Q: What does PET-OMat-S (machine-learned potential) give for CrMnO4 (Cmmm) (remark: without LO-TO splitting)?
A: The ω_max(Γ) is 672 cm^-1.

Q: What does PET-OMat-S (machine-learned potential) give for tetragonal Li3Sb (P4/mmm)?
A: The bulk modulus B0 is 33 GPa.

Task: estimate the MACE-MPA-0 (machine-learned potential) result for Ge5Si (P3m1) (+2.25% biaxial strain in the (11-20) plane, other dimensions held) (remark: without LO-TO splitting).
Answer: ω_max(Γ) 321 cm^-1

Task: estimate the rSCAN result for hexagonal TiO2 (P6222).
Answer: theoretical E_gap 3.89 eV
In the lab, TiO2 (phase not stated) shows a band gap of 3.2 eV.

Q: What does DFT (LDA) give for a two-dimensional structure of Ge2MnS4?
A: The ΔEf is -0.43 eV/atom.

Q: What does DFT (PBE) give for Heusler TiCo2Sn (+2% uniaxial strain along [110])?
A: The average Fermi velocity is 3.233 10⁵ m/s and the maximum site-projected spin moment is 1.047 Bohr magnetons.
Experiment gives unstrained TiCo2Sn (Fm-3m) an ordered moment of 1.03 μB (for Co, Moment per Co).

Task: estimate the DFT (PBEsol) result for K2NiF4-type Rb2MgF4 (on the lattice of Rb2MnF4) (remark: doubtful).
Answer: mh* (harmonic average over directions) 4.747 m0

Q: What does DFT (PBEsol) give for orthorhombic BaY2FeO5 (Immm)?
A: The mass per unit volume is 6.202 g cm⁻³, the mean NN distance is 2.202 Å, the a-axis lattice constant is 3.681 Å, the unit-cell parameter b is 5.718 Å, the unit cell dimension c is 11.47 Å and the average Fe-site bond length (2 nearest neighbors) is 1.840 Å.

Task: estimate the DFT (PBE) result for BaPbZrHfO6 (Pmm2) (on the lattice of BaPbZrTiO6).
Answer: mh* (harmonic average over directions) 0.560 m0

Task: estimate the PBE+D3(BJ) result for monoclinic Ga8Te3Se3S2 (Cm).
Answer: a-axis lattice constant 33.07 Å, unit-cell parameter b 3.858 Å, unit cell dimension c 6.641 Å, mass per unit volume 4.941 g cm⁻³, mean NN distance 2.471 Å and β (conventional cell) 99.88 degrees

Q: What does HSE06@PBE give for tetragonal GeSnO4 (P-4m2)?
A: The theoretical E_gap is 2.07 eV.

Task: estimate the DFT (PBE) result for orthorhombic SnGeN2 (Ima2).
Answer: volume per atom 14.4 A^3/atom